Calculated properties

Within HSE06, orthorhombic HZnOF (Pnma, #62) is found to have a calculated minimum direct band gap of 4.762 eV.
trigonal BeCd<sub>3</sub>SeTe<sub>3</sub> (P3m1, #156) was studied in PBEsol, where its ΔH<sub>f</sub> equals -0.36 eV atom⁻¹.
Within r2SCAN+SOC, rhombohedral ZrNb<sub>4</sub>VN<sub>6</sub> (R3, #146) is found to have an atomic volume of 10.5 Å3/atom.
trigonal Cd<sub>2</sub>MgSeTe<sub>2</sub> (P3m1, #156) was studied in revTPSS, where its ΔH<sub>f</sub> equals -0.61 eV atom⁻¹.
tetragonal Sn<sub>8</sub>PbSi (I-4, #82) was studied in PBEsol, where its C33 equals 64.22 GPa, its C44 equals 28.12 GPa, its isotropic Poisson ratio (VRH) equals 0.280, its polycrystalline longitudinal sound velocity equals 3.525 km/s, its aggregate shear-wave velocity V<sub>S</sub> equals 1.948 km/s and its elastic-constant Debye temperature T<sub>D</sub> equals 200.1 K.
Fr2CsAuF6 (Fm-3m) was studied in LDA (remark: doubtful: it includes the strain energy of another functional's geometry), where its ΔH<sub>f</sub> equals -2.16 eV atom⁻¹.
ZnHg2TeSSe (P21) was studied in r²SCAN, where its calculated E<sub>gap</sub> equals 0.26 eV.
Within PBEsol, monoclinic Al<sub>4</sub>N<sub>3</sub>P (Cm, #8) (+1.5% shear strain between [010] and [100]) (remark: without LO-TO splitting) is found to have an ω<sub>max</sub>(Γ) of 641 cm⁻¹.
cubic Mg<sub>6</sub>GeO<sub>8</sub> (Fm-3m, #225) (-4.5% biaxial strain in the (001) plane) was studied in r2SCAN0, where its calculated minimum direct band gap equals 7.692 eV.
InAl2NAs2 (P3m1) (-1% biaxial strain in the (0001) plane) was studied in PBEsol, where its strain energy per atom equals 2.249 meV/atom and its mean in-plane stress (negative in compression) equals -1.768 GPa.
Within PBEsol, tetragonal Rh<sub>3</sub>AgGa<sub>2</sub> (P4/mmm, #123) is found to have an atomic volume of 14.0 Å3/atom.
Sr6SnPbNF (F-43m) was studied in revTPSS, where its atomic volume equals 28.6 Å3/atom.
Within r²SCAN, monoclinic ordered Sn<sub>0.5</sub>Ge<sub>0.5</sub> (C2/m, #12) is found to have a D(E) averaged from about 0.2 eV below to about 0.2 eV above E<sub>F</sub> of 0.014 states/eV per atom.
When CuInTe2 (I-42d) is measured, the formation enthalpy is -107.1 kJ/mol. Within HSE06, tetragonal CuInTe<sub>2</sub> (I-42d, #122) (remark: doubtful: it includes the strain energy of another functional's geometry) is found to have a ΔH<sub>f</sub> of -0.43 eV atom⁻¹.
Within PET-OMAD-S (machine-learned potential), Ga4AlAsBi4 (R3m) (remark: metallic, and in good metals electrons carry most of the heat; the lattice part leaves out scattering by electrons, so may be too high) is found to have a lowest optical phonon frequency at Γ (imaginary shown as negative) of 22.55 cm⁻¹, an orientation-averaged phonon thermal conductivity at room temperature of 4.773 W m-1 K-1, a lattice thermal conductivity perpendicular to the c axis at room temperature of 5.171 W m-1 K-1 and an orientation-averaged phonon thermal conductivity at room temperature for isotopically pure material of 4.786 W m-1 K-1.
In experiments on Ga0.5Al0.5N (alloy, P63mc), the electronic permittivity is 4.4 (film, in the basal plane, infrared ellipsometry). orthorhombic ordered Ga<sub>0.5</sub>Al<sub>0.5</sub>N (Pmm2, #25) was studied in r²SCAN, where its lowest optical phonon frequency at Γ (imaginary shown as negative) equals 125.0 cm⁻¹, its ⟨ε<sub>∞</sub>⟩ equals 4.804 and its orientationally averaged refractive index in the long-wavelength limit equals 2.192.